DFT results

GeSi$_2$O$_6$ [C2, No. 5], -0.75% biaxial strain parallel to (100) | PET-OMat-S (machine-learned potential) | atomic volume: 13.5 Å³ per atom
ordered Ge$_{0.5}$Sn$_{0.5}$O [P4mm, No. 99] | DFT-LDA | atomic volume: 15.2 Å³ per atom
hexagonal lithium antimonide | DFT (PBE) | atomic volume: 19.8 Å³ per atom [experiment: volume = 19.88 Å³/atom (diffraction)]
CGeSi$_4$ [Imm2, No. 44] | PET-MAD-S 1.6 (machine-learned potential) | atomic volume: 16.7 Å³ per atom